First-principles data

- hexagonal K2CO3, uniaxial strain ∥ [0001]: +3%: SevenNet-0+D3(BJ) (machine-learned potential) volume per atom 16.8 Å³ per atom [expt.: unstrained K2CO3 (P21/c): volume = 15.71 Å³/atom (diffraction)]
- AgBiS2 (space group #166): PBE0@PBE calculated band gap Eg 1.77 eV [expt.: AgBiS2 (phase not stated): band gap = 0.9 eV (reflectivity)]
- Ag2MnV3O8 (space group P31c): PBE+U lattice parameter along the a axis 6.020 angstrom, unit-cell edge length c 11.76 angstrom
- Ge: WC electronic DOS in a window of about ±0.2 eV centered on the Fermi energy 0.021 states/eV per atom